| Formula | Space group | System | Method | Result | lab value |
|---|---|---|---|---|---|
| MoWN4 | P-6m2 | 1 + 1 superlattice | optB86b-vdW | hole effective mass (harmonic mean over directions) 0.437 mₑ | - |
| SrPtSn2Ge | I4mm | - | HSE06 | computed electronic band gap 0.00 eV | - |
| MnPtNi6 | P4/mmm | (2,2) superlattice | r2SCAN | computed electronic band gap 0.00 eV | - |
| PdCuSe4 | P2/m | - | rSCAN | D(E) averaged from about 0.4 eV below to about 0.4 eV above EF 0.422 states/eV per atom | - |
| CrHfCN | I-4m2 | (1,1) superlattice | PBEsol | Hill shear modulus 166.4 GPa; polycrystalline Young's modulus (Hill) 406.0 GPa; max. Γ phonon freq. (computed cell) 683.4 cm^-1; VRH Poisson's ratio 0.220; vL (polycrystal) 6.706 km/s; transverse sound velocity vt of the polycrystalline aggregate 4.019 km/s | - |
| ZrVTe4 | P-3m1 | (2,2) superlattice | rev-vdW-DF2 | D(E) averaged from about 0.4 eV below to about 0.4 eV above EF 0.637 states/eV per atom; spin polarization ratio near the Fermi energy 47.79 %; maximum site-projected spin moment 1.367 μB | - |
| sodium niobate (NaNbO3) | P4mm | - | PBEsol | computed electronic band gap 1.69 eV | NaNbO3 (Pbcm): optical gap 3.5 eV (at an unstated temperature, by electron energy-loss spectroscopy, on a polycrystal) |
| Pt5Cd | Cmmm | - | PBEsol | formation enthalpy -0.12 eV/atom | - |
| CaPb2Se3 | Immm | - | PBEsol | mean atomic volume 27.6 Å³/atom | - |
| Mn2FeCo | Amm2 | (1,1) superlattice | MEAM (force field) | mean atomic volume 11.9 Å³/atom | - |
| Mo2RhNi | Pmmn | - | PBEsol | 589 nm reflectivity 62.34 %; real part of the complex refractive index at 589 nm 4.492; imaginary part of the refractive index at 589 nm 4.189; real part of the complex refractive index at 193 nm 1.003; imaginary part of the refractive index at 193 nm 2.748 | - |
| ordered MnAl0.5Ga0.5 | P4/mmm | - | HSE06 | D(E) averaged from about 0.4 eV below to about 0.4 eV above EF 0.403 states/eV per atom; spin polarization ratio near the Fermi energy -41.15 %; maximum site-projected spin moment 3.544 μB | - |